Volume, by material and method

### C15 YbIr2
| source | value | notes |
|---|---|---|
| lab | 17.37 Å³/atom | diffraction |
| lab | 17.42 Å³/atom | diffraction |
| r2SCAN-L | 17.7 Å³/atom | calculated |
| DFT (r2SCAN) | 17.57 Å³/atom | calculated |
| DFT (PBE) | 17.94 Å³/atom | calculated |

### CoB (Pnma)
| source | value | notes |
|---|---|---|
| lab | 7.86 Å³/atom | diffraction |
| DFT (PBE) | 7.74 Å³/atom | calculated |
| DFT (LDA) | 7.337 Å³/atom | calculated |
| DFT (r2SCAN) | 7.553 Å³/atom | calculated |

### gamma-MnSe
| source | value | notes |
|---|---|---|
| lab | 24.70 Å³/atom | diffraction |
| DFT (PBE) | 24.55 Å³/atom | calculated |
| DFT (r2SCAN) | 25.02 Å³/atom | calculated |
| hybrid DFT (HSE06) | 25.88 Å³/atom | calculated |

### C6H5AlO6P2 (P21/c)
| source | value | notes |
|---|---|---|
| lab | 10.54 Å³/atom | 295 K, diffraction |
| r2SCAN+rVV10 | 10.23 Å³/atom | calculated |